DFT results

Compound; Symmetry; System; Theory; Remark; Calculated electronic band gap [eV]; measured
Tl2HF; -; sheet; HSE03; -; 1.90; -
TaNbN2; Imm2, no. 44; -; PBE; -; 0.00; -
theta-Al2O3; C2/m; (110) surface, 5.7 Å film; HSE06@PBE; -; 5.65; bulk Al2O3 (θ, C2/m): band gap = 7.4 eV
Cd; Fm-3m; (001) surface, 9.0 Å film; PBE+SOC; -; 0.00; bulk Cd (P63/mmc): band gap = 0 eV (a metal, no gap)
Cs2SnBr2I4; Imm2, no. 44; -; HSE06@PBE; -; 1.25; Cs2SnBr2I4 (alloy, Fm-3m): optical gap = 1.4 eV (film, UV-vis-NIR absorption edge)
spinel ZnIn2O4; Fd-3m; -; HSE06@PBE; -; 2.64; -
Al2SeS; P63mc, no. 186; free-standing 2D crystal, 1 layer; PBE+D3(BJ); -; 2.07; -
CSi2(11-20); P3m1, no. 156; 6.4 Å film; PBEsol; doubtful: the gap is so narrow that the bands may be crossed or inverted; 0.07; -
SnHfO3; R-3, no. 148; -; BLYP; -; 2.40; -
RuNiSi2(100); P21, no. 4; 9.1 Å film; HSE06; -; 0.00; -
B20 iron monosilicide; -; -; PBE; -; 0.15; band gap = 0.06 eV (ε, B20)
PtSn4(110); Ccce, no. 68; 11.2 Å film; r²SCAN; -; 0.00; bulk PtSn4 (orthorhombic PtSn4 type, Ccce): band gap = 0 eV (metallic, no gap)
SnGePI; Pmn21, no. 31; -; GLLB-SC; -; 1.50; -
Cd2ZnTe3; Imm2, no. 44; -; r²SCAN; -; 1.28; -
AlAs; Cmc21; -; LDA; -; 1.61; AlAs (F-43m): band gap = 2.16 eV
Hf2S3Se; Cm, no. 8; -; r2SCAN+D3(BJ)+SOC; -; 1.08; -